Task: estimate the r2SCAN result for LuY2Rh3Pb3 (Amm2).
Answer: formation energy -0.7 eV per atom

Task: estimate the r2SCAN result for TiMnFe (Cmcm) (no spin).
Answer: volume 12 Å³ per atom

Q: What does r2SCAN give for Cs2Be2O3 (P6/mmm)?
A: The density is 3.83 g/cm³, the energy above competing phases is 81 meV/atom and the cohesive energy is 4.69 eV/atom.

Q: What does PBE give for PbO2 (I4/mmm)?
A: The magnetic moment is 0.0 μB per atom.

Task: estimate the an optimally tuned hybrid (PBE-based) result for LiLuS2 (R-3m).
Answer: tuned share of exact exchange at short range 30.9 % and spread of the Wannier function that it's tuned on 2.20 Å²

Task: estimate the HSE06 result for Cs2AgO (C2/m).
Answer: calculated least direct gap 1.72 eV

Q: What does r2SCAN+rVV10 give for Tl3PbXeF5 (P4/nmm)?
A: The density is 7.22 g/cm³, the energy above competing phases is 22 meV/atom and the cohesive energy is 3.37 eV/atom.

Task: estimate the r2SCAN+U+rVV10 result for Ni2MnCl6 (C2/m).
Answer: volume 21 Å³ per atom

Task: estimate the r2SCAN result for Ni3ZnAl2 (P-3m1).
Answer: shear modulus 64 GPa and Young's modulus 172 GPa

Task: estimate the r2SCAN+D4 result for SbAsTe3 (R3m).
Answer: volume 31 Å³ per atom

Q: What does r2SCAN+rVV10 give for LaOsI (P-3m1)?
A: The volume is 32 Å³ per atom.

Q: What does r2SCAN give for K2W3O9 (P4/mmm)?
A: The density is 7.31 g/cm³, the cohesive energy is 6.00 eV/atom and the states at Fermi level is 0.16 per eV per atom.

Task: estimate the HSE06 with spin-orbit coupling result for HgP2 (Pna21).
Answer: calculated band gap 1.9 eV

Q: What does optB86b-vdW give for Pt2SeI2 (I-4m2)?
A: The density is 8.53 g/cm³.

Q: What does r2SCANh give for AlWO4 (C2/m)?
A: The calculated least direct gap is 1.64 eV and the density is 6.60 g/cm³.
As measured, it has a density of 7.69 g/cm³ (single crystal).

Q: What does GW (G0W0 from r2SCAN) give for cubic SrGeO3?
A: The calculated band gap is 2.6 eV.
Experimentally, it has a band gap of 2.7 eV (cubic perovskite).

Q: What does r2SCAN give for CuNiO(PO4) (C2/c)?
A: The magnetic moment is 0.0 μB per atom.

Task: estimate the PBEsol result for Y6Co2B (Immm).
Answer: magnetic moment 0.0 μB per atom

Q: What does r2SCAN+U give for Co3F8 (Cmmm)?
A: The density is 4.10 g/cm³ and the energy above competing phases is 25 meV/atom.

Q: What does r2SCAN give for Sc2NiH9 (Immm)?
A: The density is 3.41 g/cm³, the energy above competing phases is 332 meV/atom, the cohesive energy is 2.90 eV/atom and the states at Fermi level is 0.17 per eV per atom.

Q: What does PBE give for NaBH4 (Cc)?
A: The energy above competing phases is 7 meV/atom.

Q: What does r2SCAN give for TlAl2TeBr5 (Pm)?
A: The electronic permittivity by r2SCAN is 3.55.

Task: estimate the a test of r2SCAN+rVV10's magnetic order (no splitting calculated) result for β-V2O(PO4) (I41/amd).
Answer: mean altermagnetic splitting in HSE06 0.000 eV

Task: estimate the PBE+U result for orthorhombic Na2CrO4.
Answer: density 2.68 g/cm³
Experiment gives it a density of 2.72 g/cm³.